crystal	symmetry	case	functional	remark	result	experiment
Cs2LiScCl6	R-3m	-	HSE06	-	computed band gap 5.43 eV	-
CdGeNAs	No. 156	at 1 GPa	PBE	-	volume 19.8 Å³ per atom	-
VTiC2	No. 166	+2.25% shear strain between [1-100] and [0001]	PBE	-	computed band gap 0.00 eV	-
Mg3F2Br4	No. 139	-	PET-MAD-S 1.6 (machine-learned potential)	-	volume 25.4 Å³ per atom	-
AlGa2In3P6	No. 5	-	PBEsol	-	hole mass (harmonic mean over directions) 0.194 m_e	-
MgPbSeTe	No. 156	at 4.5 GPa	GW (G0W0 from PBE)	-	computed smallest direct gap 1.416 eV	-
AsCl5	No. 14	-	LDA	-	computed smallest direct gap 1.370 eV	-
ordered In0.5Al0.5Sb	No. 166	-	PBE	-	volume 26.5 Å³ per atom	-
hieratite (K2SiF6)	-	+1.5% uniaxial strain along [111]	r²SCAN	-	volume 14.5 Å³ per atom	unstrained K2SiF6 (Fm-3m): volume = 14.47 Å³/atom (diffraction)
MoNbCN	No. 5	-1% biaxial strain in the (001) plane	PBEsol	-	lattice constant a 6.300 Å; lattice constant b 5.003 Å; lattice constant c 5.863 Å; density 8.657 g/cm³; mean distance to the nearest neighbour 2.164 Å; shortest distance from C to its first shell of neighbours 2.157 Å	-
BAs	P63/mmc	+1.5% uniaxial strain along [11-20]	rev-vdW-DF2	-	energy relative to the unstrained cell 3.785 meV/atom; uniaxial stress, positive in tension 4.421 GPa	-
filled skutterudite LaRu4As12	Im-3	-	PW91	-	computed band gap 0.00 eV	band gap = 0 eV (filled skutterudite, a metal, no gap)
PbSbAsO6	No. 149	-	PBE	-	computed smallest direct gap 2.393 eV	-
ordered Mo0.5W0.5N	No. 164	-3.6% uniaxial strain along [0001], other dimensions held	PBE	-	computed band gap 0.00 eV	-
Ba4SbNbS8	No. 12	+1.2% uniaxial strain along [010]	PBE	-	computed band gap 0.00 eV	-
TlGeI3	No. 160	-0.8% uniaxial strain along [0001]	r²SCAN	-	lattice constant a 8.253 Å; lattice constant c 11.04 Å; density 5.032 g/cm³; mean distance to the nearest neighbour 2.893 Å; shortest distance from Ge to its first shell of neighbours 2.753 Å; longest distance from Ge to its first shell of neighbours 3.306 Å	-
TiN	No. 194	-	LDA	doubtful	mean Fermi velocity 3.711 10⁵ m/s	-
AlCuNi	No. 156	-	PBEsol	-	volume 12.0 Å³ per atom	-
Hf2CN	P4/mmm	-2.4% biaxial strain in the (001) plane	PET-MAD-S 1.6 (machine-learned potential)	without LO-TO splitting	top optical phonon 571 cm⁻¹	-
ordered KCl0.5Br0.5	No. 123	at 1.5 GPa	SCAN	-	hole mass (harmonic mean over directions) 1.313 m_e	-
spinel Cr2NiO4	No. 227	+4.5% biaxial strain in the (001) plane	PBEsol	-	density of states within about 0.4 eV of the Fermi level 0.500 states/eV per atom; spin polarisation near the Fermi level 98.61 %; largest spin moment on one atom 2.670 μB; energy relative to the unstrained cell 22.56 meV/atom; mean in-plane stress, positive in tension 9.233 GPa	unstrained Cr2NiO4 (Fddd): ordered moment = 1.83 μB (for Ni, 2 K, neutron powder diffraction)
ReMgSrBaO6	No. 216	-0.75% uniaxial strain along [001]	PBE	-	volume 13.1 Å³ per atom	-
CSi5	No. 156	-	PBE	-	computed band gap 0.00 eV	-
ordered Ta0.2Nb0.8N	No. 187	-	PBE	doubtful: it includes the strain energy of another functional's geometry	energy of formation -1.16 eV per atom	-
ordered TiGe0.25Si1.75	No. 5	+3% uniaxial strain along [001]	r²SCAN	doubtful: the average over energy may be far from the value at the Fermi level itself, and can even change the other way	density of states within about 0.4 eV of the Fermi level 0.333 states/eV per atom	-
Rb2Ni3MnF12	R-3m	-	PBE+U	-	net moment 0.50 μB per atom	-
α-Si3N4	No. 159	-2.4% uniaxial strain along [11-20], other dimensions held	PBE	-	computed band gap 4.77 eV	unstrained Si3N4 (P31c): optical gap = 5.6 eV (powder, diffuse reflectance edge)
TiAl2BaO6	No. 155	at 4.5 GPa	rigid-ion Morse (force field)	-	volume 10.8 Å³ per atom	-
NiCo3Si8	No. 65	+4.5% uniaxial strain along [100]	PET-MAD-S 1.6 (machine-learned potential)	-	volume 12.8 Å³ per atom	-
NbYO4	No. 88	on the lattice of YVO4	LDA+U	-	computed smallest direct gap 4.157 eV	unstrained NbYO4 (monoclinic fergusonite, C2/c): band gap = 4.55 eV (powder, UV-vis diffuse reflectance)
tetragonal HfO2	-	-	r²SCAN	without LO-TO splitting	top optical phonon 688 cm⁻¹	HfO2 (P21/c): highest zone-centre phonon = 773 cm⁻¹ (Raman scattering)
InCdS2Cl	No. 10	-	PBE	doubtful: it includes the strain energy of another functional's geometry	energy of formation -0.53 eV per atom	-